r2SCAN+rVV10 run on Rb2Zn3Se4 (Ibam) finished: volume = 26.3 Å³ per atom
r2SCAN meta-GGA run on orthorhombic Si₂YZr (Amm2) finished: volume = 19.5 Å³ per atom
r2SCAN meta-GGA run on rhombohedral B₃Ba₃O₉Pb (R3̄) finished: volume = 14.7 Å³ per atom
r2SCAN meta-GGA run on Sc5Ga4Al (P4/mmm) finished: volume = 18.7 Å³ per atom
r2SCAN meta-GGA run on tetragonal Au₂InLa₅ (I4/mcm) finished: volume = 31.2 Å³ per atom
r2SCAN+rVV10 run on rhombohedral LiC₃O₃N₃H₃Cl (R3m) finished: volume = 11.2 Å³ per atom; vs lab value: volume 11.57 Å³/atom (298 K, diffraction)
r2SCAN+rVV10 run on monoclinic C₁₄H₁₈ (P2₁/c) finished: volume = 8.0 Å³ per atom; vs lab value: volume 8.65 Å³/atom (diffraction)
r2SCAN meta-GGA run on LaRu2CP (Cmcm) finished: volume = 15.6 Å³ per atom
r2SCAN meta-GGA run on CaMg7Ni5 (Imm2) finished: volume = 16.5 Å³ per atom
r2SCAN meta-GGA run on cubic Ga₃Np (Pm3̄m) finished: volume = 19.4 Å³ per atom
r2SCAN meta-GGA run on orthorhombic Ag₃La₃Y₂ (Immm) finished: volume = 29.0 Å³ per atom
r2SCAN meta-GGA run on monoclinic CuNNi₄ (C2/c) finished: volume = 10.1 Å³ per atom
r2SCAN meta-GGA run on trigonal Si₇Zr₁₀ (P3̄1m) finished: volume = 18.9 Å³ per atom
r2SCAN meta-GGA run on monoclinic Al₂Au₄Sr₃ (C2/m) finished: volume = 25.0 Å³ per atom
r2SCAN meta-GGA run on La2Pt (C2/m) finished: volume = 30.8 Å³ per atom
r2SCAN meta-GGA run on CePdSbH (P3m1) finished: volume = 18.9 Å³ per atom
r2SCAN meta-GGA run on tetragonal MnZn (P4/nmm) finished: volume = 14.3 Å³ per atom; vs lab value: MnZn (Pm-3m): volume 14.47 Å³/atom (diffraction)
r2SCAN meta-GGA run on monoclinic CuNiZn₄ (C2/m) finished: volume = 12.6 Å³ per atom
r2SCAN meta-GGA run on Sr3CrN4 (Pmn21) finished: volume = 18.1 Å³ per atom; vs lab value: Sr3CrN4 (Pbca): volume 17.02 Å³/atom (293 K, diffraction)
r2SCAN meta-GGA run on La2Zn2Sn3 (Cmcm) finished: volume = 26.0 Å³ per atom
r2SCAN+rVV10 run on cubic BaMn₄Sb₁₂ (Im3̄) finished: volume = 26.0 Å³ per atom
r2SCAN+rVV10 run on K2Sc2HfSe6 (C2/m) finished: volume = 27.4 Å³ per atom
r2SCAN meta-GGA run on monoclinic AsO₆RbU (C2/c) finished: volume = 18.9 Å³ per atom
r2SCAN+U run on monoclinic Ag₂F₆V (P2₁/c) finished: volume = 13.6 Å³ per atom